First-principles data

With GGA-PBE, we obtain for NbO₄Y (P2/c) a hole mass (harmonic mean over directions) of 1.744 m_e.
Calculations on AlInO₃ (R3) with r²SCAN (remark: doubtful) yield a hole mass (harmonic mean over directions) of 2.624 m_e.
Calculations on a sheet of 2H-SnS2 (P-3m1) (4 layers) with r2SCAN+D3(BJ) yield a hole mass (harmonic mean over directions) of 1.915 m_e.
Calculations on AgKNa₂O₆Ti₂ (C2) with GGA-PBEsol yield a hole mass (harmonic mean over directions) of 2.012 m_e.
With SCAN, we obtain for B₄N₃P (P4̄3m) a hole mass (harmonic mean over directions) of 0.413 m_e and an energy of mixing from BN and BP in the F-43m structure of 505.9 meV/atom.
With GGA-PBEsol, we obtain for LiO₅SiTa (C2/c) (remark: doubtful) a hole mass (harmonic mean over directions) of 3.528 m_e.
Calculations on Cs₃K₃Se₄Zn (P6₃mc) with GGA-PBEsol (remark: doubtful) yield a hole mass (harmonic mean over directions) of 1.265 m_e.
Calculations on Al₃AsGa₂P₄ (Cm) with r²SCAN yield a hole mass (harmonic mean over directions) of 0.293 m_e.
With DFT-LDA, we obtain for SSe₃W₂ (Cm) a hole mass (harmonic mean over directions) of 0.821 m_e.
Calculations on F₄MgZn (I4₁md) with GGA-PBEsol (remark: doubtful) yield a hole mass (harmonic mean over directions) of 2.872 m_e.
With r2SCAN+D3(BJ), we obtain for W3MoS6Te2 (Pm) a hole mass (harmonic mean over directions) of 0.860 m_e.
Calculations on LaScTaNbO8 (C2) with GGA-PBEsol (remark: doubtful) yield a hole mass (harmonic mean over directions) of 2.032 m_e.
Calculations on Br₂Cd₃Cl₂F₂ (Fmmm) with GGA-PBE (remark: doubtful) yield a hole mass (harmonic mean over directions) of 2.977 m_e.
Calculations on a sheet of MgPb3I8 (P2/m) (1 layer) with PBE+D3(BJ) yield a hole mass (harmonic mean over directions) of 1.932 m_e.
Calculations on GeN₈Si₄Sn (Pm) with r²SCAN (remark: doubtful) yield a hole mass (harmonic mean over directions) of 1.570 m_e.
In the lab, Se (P3221) shows a hole mass of 1.4 m_e (trigonal, density-of-states). Calculations on trigonal Se (P3₂21) with revPBE+D3(BJ) yield a hole mass (harmonic mean over directions) of 0.195 m_e.
Experimentally, S2W (single-layer 2H, P63/mmc) has a hole mass of 0.45 m_e (monolayer, doped, 85 K, ARPES). Calculations on S₂W (P6₃/mmc) with DFT-LDA yield a hole mass (harmonic mean over directions) of 0.629 m_e.
With GGA-PBE, we obtain for PbSSnTe (R3m) (remark: doubtful: the gap is so narrow that the bands may be inverted) a hole mass (harmonic mean over directions) of 0.175 m_e.
With GGA-PBE, we obtain for AlGaInN₃ (Cm) a hole mass (harmonic mean over directions) of 0.476 m_e and an energy of mixing from InAl2N3 and InGa2N3 in the Cm structure of 0.812 meV/atom.
Calculations on a sheet of SnPtS2Se2 (C2/m) (2 layers) with PBE+D3(BJ) yield a hole mass (harmonic mean over directions) of 0.347 m_e.
With r2SCAN+D3(BJ), we obtain for a 2D sheet of InTe (P6̄m2) (layer number N = 1) a hole mass (harmonic mean over directions) of 3.291 m_e.
With DFT-LDA, we obtain for S₂Zr (Pca2₁) a hole mass (harmonic mean over directions) of 0.362 m_e.
Calculations on MoO₁₀WZr₂ (Cm) with r²SCAN yield a hole mass (harmonic mean over directions) of 1.888 m_e.
Calculations on MoO₆W (Pmc2₁) with rVV10 yield a hole mass (harmonic mean over directions) of 1.756 m_e, a shear modulus (Hill average) of 48.54 GPa and a Young's modulus (Hill average) of 116.6 GPa.